formula; symmetry; system; method; remark; result; measured
Al2CuCoRu2Ti2; #82; -; SOGGA; -; theoretical energy band gap 0.00 eV; -
VTiZr2S8; #164; -; BEEF-vdW; -; maximum local spin moment 1.183 μ_B; -
PdPbSe2O6; #15; on the lattice of BaPdSe2O6; HSE; -; average electron effective mass 1.32 m_e; -
SiH2Br2; C2/c; at 4 GPa; rVV10; -; cell volume per atom 17.4 A^3/atom; -
AuCeGe; #186; -2.4% biaxial strain in the (11-20) plane; GGA-PBEsol; -; "spin polarization near the Fermi level 85.82 %; maximum local spin moment 0.792 μ_B; energy difference ΔE with respect to the unstrained lattice 12.71 meV per atom; average in-plane stress (σxx + σyy)/2 (tensile > 0) -3.820 GPa"; unstrained AuCeGe (P63mc): ordered moment = 1.05 μB (for Ce, 1.5 K, neutron powder diffraction)
Au3Mn2; #139; +2% biaxial strain in the (001) plane; TM; -; net magnetization 1.64 Bohr magnetons per atom; -
Nb2TaSiC4; #156; P3m1 order with 10% unlike pairs; r²SCAN; -; "theoretical density 6.959 g/cm^3; average distance from each atom to its closest neighbor 2.014 Å; a 3.296 Å; c-axis length 22.47 Å"; -
Pt2SnSeS2; #12; -; r2SCAN-L; doubtful: it includes the strain energy of another functional's geometry; formation energy per atom -0.43 eV/atom; -
cubic GeTiO3; -; -; rev-vdW-DF2+U; -; cell volume per atom 11.9 A^3/atom; -
ZnHg2Se2Te; #119; -; GGA-PBEsol; without LO-TO splitting; highest phonon wavenumber at q = 0 (without LO–TO splitting) 190 cm-1; -
C10H7Sb3; #2; at 3 GPa; HSE06+D3(BJ); -; theoretical direct gap Eg,dir 0.325 eV; -
HfTiCN; #160; -; GGA-PBEsol; -; "mean density of states in a window of roughly ±0.2 eV centred on EF 0.297 states/eV per atom; mean magnitude of the group velocity on the Fermi surface 6.654 10⁵ m/s"; -